First-principles data

* cubic MgPtF₆ [Fm-3m]: DFT (r2SCAN) ΔH_f -2.38 eV/atom
* rhombohedral ScTiNi₂Sn₂ [R3m]: DFT (r2SCAN) ΔH_f -0.61 eV/atom
* Ta2BS [P63/mmc]: DFT (r2SCAN) ΔH_f -0.95 eV/atom
* monoclinic Ho₂W₂C₃ [C2/m]: DFT (r2SCAN) ΔH_f -0.47 eV/atom
* orthorhombic LaRhCu [Pnma]: DFT (r2SCAN) ΔH_f -0.48 eV/atom
* orthorhombic YCoC₂ [Amm2]: DFT (r2SCAN) ΔH_f -0.38 eV/atom
* Ti₂GaN MAX phase: DFT (r2SCAN) ΔH_f -1.31 eV/atom
* orthorhombic KP₅ [Pnma]: DFT (r2SCAN) ΔH_f -0.28 eV/atom
* Sc2In4O9 [P-3c1]: hybrid DFT (HSE06) ΔH_f -2.29 eV/atom
* rock-salt YAs [Fm-3m]: DFT (r2SCAN) ΔH_f -1.82 eV/atom [experimental value: formation enthalpy -324 kJ/mol (298 K, thermochemical tables)]
* triclinic HgC₄F₆ [P-1]: HSE06+D3 ΔH_f -0.85 eV/atom
* Ba3Ca3Sb2N2 [P63/mmc]: r²SCAN+rVV10 ΔH_f -1.17 eV/atom
* monoclinic ZrSe₃ [P2₁/m]: r²SCAN+rVV10 ΔH_f -1.24 eV/atom
* orthorhombic Y₂In₃ [Fdd2]: DFT (r2SCAN) ΔH_f -0.60 eV/atom
* orthorhombic CeSCl [Pbca]: HSE06+D3 ΔH_f -2.60 eV/atom
* orthorhombic FeGaGe [Fddd]: DFT (r2SCAN) ΔH_f 0.03 eV/atom
* GdMn3V4O12 [Im-3]: r²SCAN+U ΔH_f -2.55 eV/atom
* monoclinic Li₂SnSe₃ [Cc]: r²SCAN+rVV10 ΔH_f -0.95 eV/atom
* layered perovskite Sr₂Nb₂O₇ [Cmc2₁]: r²SCANh ΔH_f -3.21 eV/atom
* monoclinic K₃LiIrO₄ [C2/c]: DFT (r2SCAN) ΔH_f -1.51 eV/atom
* rhombohedral Li₂SrAl₂Ge₂ [R-3m]: DFT (r2SCAN) ΔH_f -0.47 eV/atom
* Mn2Ni [Immm]: DFT (r2SCAN) ΔH_f -0.20 eV/atom
* triclinic ordered TiGe₀.₁₂₅Si₀.₈₇₅ [P-1]: DFT (r2SCAN) ΔH_f -0.77 eV/atom
* benitoite-type BaSnSi₃O₉: DFT (r2SCAN) ΔH_f -2.89 eV/atom